| formula | space group | system | theory | remark | calculated VBM–CBM gap [eV] | measured |
|---|---|---|---|---|---|---|
| layered LiRhO2 | R-3m | - | GGA-PBEsol | doubtful | 1.36 | - |
| wurtzite aluminium nitride | P63mc | - | HSE06@PBE | - | 5.53 | band gap 6.2 eV (wurtzite, 300 K, direct) |
| LiGaO2 (lithium metagallate) | I41/amd | - | r2SCAN+rVV10 | - | 4.12 | LiGaO2 (Pna21): optical gap 5.6 eV (at an unstated temperature, on a sample made by ion exchange) |
| rock-salt barium monosulfide | - | under an applied pressure of 6 GPa | PBEsol0 | - | 3.48 | BaS (Fm-3m) at ambient pressure: band gap 4.0 eV |
| zinc-blende indium monophosphide | F-43m | under an applied pressure of 6 GPa | r2SCAN meta-GGA | - | 1.44 | InP (zincblende, F-43m) at ambient pressure: band gap 1.34 eV (300 K, direct) |
| LaAlSi | P-6m2 | on the lattice of SrAlSi | PW91 | - | 0.00 | - |
| B1 lithium fluoride | - | +0.5% uniaxial strain parallel to [001] | HSE06@PBE | - | 11.39 | unstrained LiF (rock salt, Fm-3m): band gap 13.7 eV (mostly low-temperature values) |
| CaZn2Sb2 | P-3m1 | (0001)-plane biaxial strain: -1% | AM05 | - | 0.00 | unstrained CaZn2Sb2 (P-3m1): band gap 0.26 eV (polycrystal, thermal gap from the Seebeck maximum) |